| compound | space group | case | theory | mean atomic volume [Å^3/atom] | experiment |
|---|---|---|---|---|---|
| ZnNiBa2 | No. 38 | - | r2SCAN+rVV10 | 32.6 | - |
| RhBiS2 | No. 156 | - | r2SCAN+rVV10 | 20.9 | - |
| Co2FeAl0.75Si0.25 | Fm-3m | random alloy | r²SCAN | 11.2 | - |
| Fe5ZnO8 | No. 216 | - | r²SCAN | 10.6 | - |
| AgGa0.75In0.25Te2 | No. 122 | random solid solution | r2SCAN+rVV10 | 30.9 | - |
| W0.5Mo0.5 | Im-3m | random alloy | r²SCAN | 15.8 | - |
| xenotime YPO4 | I41/amd | - | r²SCAN | 12.0 | volume = 11.87 Å³/atom (diffraction) |
| CrI2Cl | No. 12 | - | r2SCAN+U+rVV10 | 31.4 | - |
| Ti5Ge1.5Ga1.5 | No. 193 | random solid solution | r²SCAN | 16.2 | - |
| CaPt0.75Ir0.25O3 | No. 63 | random solid solution | r²SCAN | 11.4 | - |
| Mg0.75Cr0.25S | Fm-3m | random alloy | r²SCAN | 17.4 | - |
| AgSc0.5In0.5O2 | No. 166 | random solid solution | r²SCAN | 14.3 | - |
| Ru3Ba4O10 | No. 64 | - | r²SCAN | 14.8 | - |
| Co2SrAs2 | No. 139 | - | r²SCAN | 18.2 | - |
| Ca0.5Sr0.5WO4 | No. 88 | random solid solution | r²SCAN | 13.8 | - |
| VNbO5 | No. 62 | - | r²SCAN | 16.5 | - |